Computed values

## AgFeS2 (silver iron disulfide) (space group P6_3/mmc, hexagonal)
MACE-MPA-0 (machine-learned potential) results
atomic volume: 17.1 Å3/atom
measured: AgFeS2 (I-42d): volume = 20.62 Å³/atom (diffraction)

## FeY2C (space group Immm, orthorhombic), -1% isotropic strain within the (001) plane
DFT-PBEsol results
atomic volume: 19.9 Å3/atom

## V3Te (space group I-42m, tetragonal)
DFT-PBEsol results
atomic volume: 15.2 Å3/atom

## Ni7Pt (space group Cmmm, orthorhombic)
PET-OMat-S (machine-learned potential) results
atomic volume: 11.5 Å3/atom

## GeIrF6 (space group R-3, rhombohedral)
DFT-r2SCAN results
atomic volume: 12.8 Å3/atom

## CrSbS2 (space group C2/m, monoclinic)
DFT-HSE06 results
atomic volume: 20.9 Å3/atom

## SnPt2SSe5 (space group P3m1), -3.6% biaxial strain in the (0001) plane
rev-vdW-DF2 results
atomic volume: 21.9 Å3/atom

## CoTaTiSi2 (space group I-4m2, tetragonal)
DFT-PBEsol results
atomic volume: 14.9 Å3/atom

## TbOF (space group Cmme, orthorhombic)
DFT-r2SCAN results
remark: doubtful: the cell isn't fully relaxed
atomic volume: 12.0 Å3/atom

## NiRu5Si6 (space group C2/m, monoclinic), -2% [010] uniaxial strain
DFT-r2SCAN results
atomic volume: 12.2 Å3/atom

## Co2Sb3 (space group R-3c, rhombohedral)
DFT-PBEsol results
atomic volume: 18.7 Å3/atom

## Lu6Se5 (space group C2/m)
PET-MAD-S 1.6 (machine-learned potential) results
atomic volume: 23.4 Å3/atom

## InCdPS (space group R3m, rhombohedral)
DFT (LDA) results
atomic volume: 24.2 Å3/atom

## ordered Zr0.125Ti0.875S (space group P-6m2, hexagonal)
GFN1-xTB (tight binding) results
atomic volume: 16.1 Å3/atom

## Ta2W3Pb (space group Cmmm)
DFT-r2SCAN results
atomic volume: 17.6 Å3/atom

## Ni3CoV4Si4 (space group Pmm2, orthorhombic), under 4 GPa pressure
DFT-HSE06 results
atomic volume: 13.0 Å3/atom

## CuSi2 (space group Fm-3m, cubic)
PET-OMat-S (machine-learned potential) results
atomic volume: 15.1 Å3/atom

## ordered In0.8Al0.1Ga0.1As (space group Cm, monoclinic), +2% [010] uniaxial strain
DFT-r2SCAN results
atomic volume: 27.5 Å3/atom

## C12Br8N4S2 (space group C2/m, monoclinic)
r²SCAN+D3(BJ) results
atomic volume: 18.5 Å3/atom

## In3Al2Sb3As2 (space group Cm), -2% biaxial strain in the (001) plane
DFT-PBEsol results
atomic volume: 28.9 Å3/atom

## SnHgAs2 (space group Cm, monoclinic)
DFT-PBEsol results
remark: doubtful: it relaxed to a cell whose proportions differ from the given one's by over 8%
atomic volume: 28.5 Å3/atom

## GaFe6Ta (space group P4/mmm, tetragonal), -1.5% [001] uniaxial strain
DFT-PBEsol results
atomic volume: 11.9 Å3/atom

## ordered In0.75Ga0.25P0.75Sb0.25 (space group Cm, monoclinic)
DFT-PBEsol results
atomic volume: 26.0 Å3/atom

## Li3Ge (space group Fm-3m)
MACE-MPA-0 (machine-learned potential) results
atomic volume: 15.1 Å3/atom